Simulation summary

When the (100) MnP-type CrP surface in Pnma (7.9 Å film) is calculated with DFT-r2SCAN (remark: doubtful), the work function is 4.96 eV.

We ran DFT (LDA) on an isolated sheet of TaMoSe₄ in Pmmn (3 layers) and found that its work function is 5.70 eV.

When the (001) rock-salt ScS surface (7.7 Å film) is calculated with DFT-PBEsol, the work function is 2.93 eV.

We ran DFT-r2SCAN on the (010) IrNiGeSi surface in Pmc2₁ (17.8 Å film) and found that its work function is 4.81 eV.

We ran DFT-r2SCAN on the (112̄0) LiVO₂ surface in R3̄m (5.5 Å film) and found that its work function is 3.37 eV.

When the (010) CoNiGeSi surface in P2₁/m (6.5 Å film) is calculated with DFT-PBE, the work function is 4.61 eV.

We ran HSE03 on a slab model of the (100) surface of TaAsP (about 12 Å thick (on the ordered crystal's own axes)) and found that its work function is 4.71 eV.

We ran DFT-PBE on the (010) surface of PtNiGe2 in Pmc21 (18.2 Å film) and found that its work function is 4.71 eV.

When a slab model of the (112̄0) surface of HfSn (about 8 Å thick, with Be for the outermost Hf) is calculated with DFT-PBE, the work function is 4.09 eV.

When the (010) W₅Mo surface in Cmmm (4.5 Å film) is calculated with DFT-PBE, the work function is 4.57 eV.

Experiment gives WO2 (P21/c) a work function of 4.95 eV. When the (100) rutile-type WO₂ surface (12.5 Å film) is calculated with DFT-PBEsol, the work function is 5.75 eV.

We ran DFT-PBE on the (001) Sc₂AlAs₃ surface in Immm (11.5 Å film) and found that its work function is 4.18 eV.

When an isolated sheet of vulcanite (CuTe) (1 layer) is calculated with PBE+D3(BJ), the work function is 4.41 eV.

When the (112̄0) HfNbN₂ surface in P6̄m2 (4.6 Å film) is calculated with DFT-PBE, the work function is 3.82 eV.

When the (101) Th₂Cu surface in I4/mcm (8.9 Å film) is calculated with DFT-PBEsol, the work function is 3.28 eV.

We ran DFT-r2SCAN on the (010) Nb₃TiO₈ surface in Cmmm (6.9 Å film) and found that its work function is 3.97 eV.

When the (100) Cd₂SSe surface in P4/nmm (10.0 Å film) is calculated with DFT-r2SCAN, the work function is 4.68 eV.

We ran PBE+D4 on the (100) SrSi surface in Cmcm (9.4 Å film) and found that its work function is 3.22 eV.

Measurements on the (111) surface of W (Im-3m) find a work function of 4.47 eV ((111) face). When the (111) surface of W in Im-3m (3.6 Å film) is calculated with r2SCAN+rVV10, the work function is 4.35 eV.

We ran rev-vdW-DF2 on an isolated sheet of FeBi₂Se₄ in R3̄m (2 layers) and found that its work function is 5.10 eV.

We ran DFT-PBE on the (010) surface of TaNbN2 in Imm2 (4.3 Å film) and found that its work function is 4.92 eV.

We ran DFT-PBE on the (100) ZrTiSi₂ surface in Pmn2₁ (7.4 Å film) and found that its work function is 3.46 eV.

When an isolated sheet of TiSeTe in P3m1 (2 layers) is calculated with r2SCAN+rVV10 (remark: doubtful), the work function is 4.84 eV.

In the lab, K (Im-3m) shows a work function of 2.2 eV (approximate value, photoelectric). When the (101̄0) dhcp K surface (4.1 Å film) is calculated with DFT-PBE, the work function is 2.34 eV.